First-principles data

SnBeNa$_2$P$_2$ (P3m1, No. 156); DFT-LDA; E$_f$ -0.38 eV atom⁻¹
ordered BeGeP$_{1.5}$Sb$_{0.5}$ (C2, No. 5), lattice fixed to that of Be$_2$Ge$_2$P$_3$As; r2SCAN meta-GGA; Hill-averaged shear modulus G$_H$ 66.26 GPa; Young's modulus (Voigt–Reuss–Hill average) 163.8 GPa; Poisson's ratio (Hill) 0.236; aggregate compressional wave velocity V$_P$ 6.638 km/s; transverse sound velocity v$_t$ of the polycrystalline aggregate 3.901 km/s
Yb$_2$O$_2$S (P$\bar{3}$m1, No. 164); DD-PBE0 (remark: 4f levels left out); calculated E$_g$ (direct) 4.507 eV
RuLa$_2$LiO$_6$ (C2/m, No. 12); DFT (PBEsol); mean atomic volume 11.9 Å^3/atom; vs measured: RuLa2LiO6 (P21/c): volume 12.20 Å³/atom (diffraction)